DFT results

Mg7B (space group I4/mmm); r²SCAN; magnetic moment: 0.00 μB/atom
NiSO4·H2O (space group C2/c); r2SCAN+rVV10 (remark: the magnetic order is undecided); largest atomic moment: 1.70 μB; magnetisation: 0.28 T; lead of parallel spins over the best other order: -4 meV per magnetic atom
NbSn2Bi (space group P4/nmm); r2SCAN+rVV10; formation energy: 0.06 eV/atom
trigonal Bi2Ga4Sb2Sr (space group P-3m1); r2SCAN+rVV10; calculated band gap: 0.00 eV
cubic PoSn (space group Fm-3m), (100) surface; r2SCAN+rVV10; surface energy: 0.34 J/m2
monoclinic CaMg4Te5 (space group C2/m); r2SCAN+rVV10; shear modulus: 32 GPa; Young's modulus: 78 GPa
monoclinic AlCl4Li (space group P21/c); r2SCAN0; volume: 24.6 Å³/atom [measured: volume 24.63 Å³/atom (diffraction)]
hexagonal C2Cr4GaZn (space group P63/mmc); r²SCAN; magnetic moment: 0.07 μB/atom
orthorhombic Cu3O3Sc (space group C2221); r²SCAN; density: 5.48 g/cm³; energy above competing phases: 64 meV/atom; cohesive energy: 5.11 eV/atom
Zr2GeO2 (space group P21/m), no spin; r²SCAN; formation energy: -2.54 eV/atom
monoclinic BF5OSi (space group P21/m); r2SCAN+rVV10; volume: 12.8 Å³/atom
cubic BaO (space group I-43d); r²SCAN; magnetic moment: 0.00 μB/atom